Formula; Space group; System; Method; Remark; Result; measured
Ag2Ga2SeSTe2; C2, #5; (001) in-plane biaxial strain of -0.5%; HSE06; -; average volume per atom 27 A^3/atom; -
Ga2Al3P2Sb3; R3m, #160; at a pressure of 6 GPa; LDA; -; computed smallest valence-to-conduction band gap at the same k-point 0.433 eV; -
BaSrICl3; R3m; -; HSE06; -; computed smallest valence-to-conduction band gap at the same k-point 5.797 eV; -
HgZn3TeS3; Cm; -; DSH; -; computed band gap Eg 1.6 eV; -
GeS2; P4_12_12, #92; -; PET-MAD-S 1.6 (machine-learned potential); -; average volume per atom 24 A^3/atom; GeS2 (I-42d): volume 22.88 Å³/atom (diffraction)
Sb2Ga2S5Se; C2, #5; -; HSE06; -; computed band gap Eg 2.0 eV; -
Hf2GaBi3; P-4m2; -3% biaxial strain in the (001) plane; HSE06; -; computed band gap Eg 0.0 eV; -
CdRhF6; R-3, #148; -; GGA-PBEsol; -; ΔEf -1.8 eV per atom; -
PtAuAg2; P4mm, #99; -; r²SCAN; -; "in-plane ρ0 × λ (⊥ c) 8.284 10⁻¹⁶ Ω m²; ρλ product along [001] 12.67 10⁻¹⁶ Ω m²"; -
Pt6InSi; P4/mmm; -; r²SCAN+rVV10; doubtful: it includes the strain energy of another functional's geometry; ΔEf -0.4 eV per atom; -
BaMgIn3; I4mm, #107; -; WC; -; D(E) averaged from about 0.2 eV below to about 0.2 eV above EF 0.373 states/eV per atom; -
In4NSbPAs; Cm, #8; +0.75% [010] uniaxial strain; r²SCAN; -; lowest optical-branch frequency at the BZ center (negative for an imaginary mode) 41.28 cm^-1; -
MgCu2SnSe3Te; Cm, #8; -; PET-OMat-S (machine-learned potential); -; average volume per atom 26 A^3/atom; -
Ba2CdC3N6; C2/m; -; GGA-PBEsol; -; electron effective mass 0.71 m_e; -
Zr6ZnP2; P-62m, #189; -; PET-OMat-S (machine-learned potential); -; "VRH shear modulus G 52.49 GPa; isotropic Young's modulus in the Voigt–Reuss–Hill (VRH) scheme 137.8 GPa; second-order elastic constant C11 193.0 GPa; second-order elastic constant C12 97.88 GPa; second-order elastic constant C13 90.75 GPa; second-order elastic constant C33 161.7 GPa"; -
NbTi2C2N; Amm2; -; GGA-PBEsol; without LO-TO splitting; highest phonon wavenumber at q = 0 (without LO–TO splitting) 612 cm^-1; -
InN; F-43m; -1.5% biaxial strain in the (110) plane; HSE12s; -; "computed smallest valence-to-conduction band gap at the same k-point 0.722 eV; total energy per atom referenced to zero strain 6.952 meV atom⁻¹; direction-averaged in-plane stress σip (positive for tension) -4.509 GPa"; unstrained InN (zincblende, F-43m): band gap 0.61 eV (direct)
CoRhO4; P2/m, #10; -; r²SCAN; -; "D(E) averaged from about 0.4 eV below to about 0.4 eV above EF 0.653 states/eV per atom; near-EF spin polarization -45.05 %; largest local spin magnetic moment μ_spin 0.553 Bohr magnetons"; -
fluorite-type NiSi2; -; +1% [110] uniaxial strain; r²SCAN; without LO-TO splitting; highest phonon wavenumber at q = 0 (without LO–TO splitting) 344 cm^-1; -
ordered MgS0.5Te0.5; P3m1, #156; -; HSE06; -; computed smallest valence-to-conduction band gap at the same k-point 2.296 eV; -
ordered Al0.25Ga0.75Y; P4/mmm, #123; -; r²SCAN; -; resistivity ρ at 300 K 23 μΩ·cm; -
ScPt2Ni; P4/mmm, #123; -; WC; -; "D(E) averaged from about 0.2 eV below to about 0.2 eV above EF 0.860 states/eV per atom; average band velocity magnitude at EF 2.857 10⁵ m/s; near-EF spin polarization -16.66 %; largest local spin magnetic moment μ_spin 0.235 Bohr magnetons"; -
Pd3Zn; P-6m2, #187; -; rMS-RPBEl; -; average volume per atom 15 A^3/atom; -
RbMgAs; P4/nmm, #129; -; CAM-B3LYP; -; computed smallest valence-to-conduction band gap at the same k-point 4.365 eV; -
In3Al3As4Sb2; Cm; -; PET-OMat-S (machine-learned potential); -; bulk modulus B0 50 GPa; -
Sr2Zn2In2Cd3Ga; C2, #5; -; GGA-PBEsol; -; average volume per atom 24 A^3/atom; -
elpasolite-type NaK2GaF6; Fm-3m; -; optB88-vdW; -; average volume per atom 14 A^3/atom; -
Al2Ga2P2BiSb; Pmm2, #25; -; HISS; -; bulk modulus B0 71 GPa; -
SrAuAs; P-6m2, #187; constrained to the SrAuP lattice; GGA-PBEsol; without LO-TO splitting; highest phonon wavenumber at q = 0 (without LO–TO splitting) 223 cm^-1; -
Mo2GaC; P-6m2, #187; -; LDA; -; "D(E) averaged from about 0.2 eV below to about 0.2 eV above EF 0.572 states/eV per atom; average band velocity magnitude at EF 3.722 10⁵ m/s"; -
Sn5C3; R3m; -; GGA-PBEsol; -; D(E) averaged from about 0.2 eV below to about 0.2 eV above EF 0.211 states/eV per atom; -
HfSeTe; P3m1, #156; -; HSE06; -; computed smallest valence-to-conduction band gap at the same k-point 1.317 eV; -